Task: estimate the rVV10 result for NbRu₂Fe intermetallic (P4/mmm).
Answer: average volume per atom 15.0 A^3/atom

Task: estimate the DFT (r2SCAN) result for NiPtCuAl₃ intermetallic (Pmm2).
Answer: electronic DOS in a window of about ±0.2 eV centered on the Fermi energy 0.397 states/eV per atom

Task: estimate the DFT (r2SCAN) result for the vanadium copper nitride V₃CuN (Pm3̄m).
Answer: E_form -0.52 eV/atom

Task: estimate the HLE17 result for C₆H₁₂Se₂ (P1̄).
Answer: computed minimum direct band gap 2.105 eV

Q: What does DFT-PBEsol give for BaSrAu3Pb4As (Pmm2)?
A: The average volume per atom is 27.8 A^3/atom.

Task: estimate the hybrid DFT (HSE06) result for the barium zinc sulfide Ba₂ZnS₃ (Pnma) (+0.8% biaxial strain in the (001) plane).
Answer: average volume per atom 27.2 A^3/atom
When unstrained Ba2ZnS3 (Pnma) is measured, the volume is 26.74 Å³/atom (diffraction).

Q: What does PET-OMat-S (machine-learned potential) give for MgMnSi (P4/nmm)?
A: The bulk modulus B0 is 91 GPa.

Task: estimate the hybrid DFT (HSE06) result for BeAg2HfS4 (I-42m).
Answer: computed band gap Eg 2.90 eV

Q: What does r²SCAN+rVV10 give for Mn₆NO (R3̄) (remark: not the ground state; doubtful)?
A: The electronic DOS in a window of about ±0.2 eV centered on the Fermi energy is 1.419 states/eV per atom.

Q: What does hybrid DFT (HSE06) give for In2Al4P5Sb (P3m1)?
A: The computed minimum direct band gap is 1.337 eV.

Task: estimate the HSE06+D3 result for COS (R3m) (at 3 GPa).
Answer: me* 1.25 m_e

Task: estimate the MACE-MPA-0 (machine-learned potential) result for CaB₂S₄ (Cccm).
Answer: E_form -0.92 eV/atom

Q: What does hybrid DFT (HSE06) give for MoRhCoCu intermetallic (F4̄3m) (remark: not the ground state)?
A: The E_form is 0.04 eV/atom.

Task: estimate the DFT (r2SCAN) result for Pb₃SnSe₂Te₂ (P4/mmm) (-1.5% uniaxial strain along [110]).
Answer: mean strain normal to the load axis 0.099 %

Q: What does hybrid DFT (HSE06) give for Pb₆SnSSe₆ (R3m)?
A: The computed minimum direct band gap is 0.452 eV.

Task: estimate the r²SCAN+SOC result for MAX-phase V₂GaC.
Answer: electronic DOS in a window of about ±0.2 eV centered on the Fermi energy 0.567 states/eV per atom